Computed values

With HSE06, we obtain for InNSc₂ (space group R3̄m) a formation energy per atom of -1.3 eV/atom.
With HSE06, we obtain for Ir2Si (space group Fm-3m) a calculated band gap of 0.0 eV.
Calculations on Na2MoO2Se2 (space group C2/c) with HISS (remark: doubtful: it relaxed to a cell whose proportions differ from the given one's by over 8%; without LO-TO splitting) yield a maximum zone-center phonon frequency (no LO-TO splitting) of 960 cm-1.
Calculations on Co₄MnTi₃ (space group Im3̄m) with r²SCAN yield a net magnetization of 0.8 μ_B/atom.
With LDA, we obtain for CuTi₃ (space group Fm3̄m) (in the unit cell of Ti₃Ir) a density of states within about 0.2 eV of the Fermi energy of 1.537 states/eV per atom, a mean Fermi velocity ⟨v_F⟩ of 1.979 10⁵ m/s and a maximum spin magnetic moment on a single atom of 0.000 Bohr magnetons.
Calculations on Cu₃Li (space group Pmm2) with PET-MAD-S 1.6 (machine-learned potential) yield a lowest zone-center optical phonon frequency (negative if imaginary) of 93.21 cm-1.
With r²SCAN, we obtain for Ba₂ScSr (space group Pmmm) a calculated band gap of 0.0 eV.
Calculations on CuAu-type CuInS₂ (+3% isotropic strain within the (100) plane) with BEEF-vdW (remark: without LO-TO splitting) yield a maximum zone-center phonon frequency (no LO-TO splitting) of 267 cm-1. Measurements on unstrained CuInS2 (I-42d) find a highest zone-centre phonon of 328 cm⁻¹ (infrared spectroscopy).
With PBEsol+DMFT, we obtain for FeNbO₆Sr₂ (space group Fm3̄m) (remark: not the ground state) a calculated band gap of 2.5 eV. When it is measured, the band gap is 2.06 eV (cubic double perovskite).
With r²SCAN, we obtain for corundum-type V2O3 (space group R-3c) (-1.2% biaxial strain in the (10-10) plane) (remark: without LO-TO splitting) a maximum zone-center phonon frequency (no LO-TO splitting) of 572 cm-1.
Calculations on C₄Si₂TaTi₅ (space group P3m1) with SCAN (remark: doubtful: it includes the strain energy of another functional's geometry) yield a formation energy per atom of -0.9 eV/atom.
With HSE06, we obtain for CSiTi₃ (space group Pm3̄m) a density of states within about 0.2 eV of the Fermi energy of 0.644 states/eV per atom, an arithmetic mean of the Voigt and Reuss shear moduli of 8.24 GPa, a Young's modulus (Voigt–Reuss–Hill average) of 24.36 GPa, an elastic stiffness coefficient c11 of 194.3 GPa, an elastic stiffness coefficient c12 of 175.4 GPa and an elastic stiffness coefficient c44 of 7.51 GPa.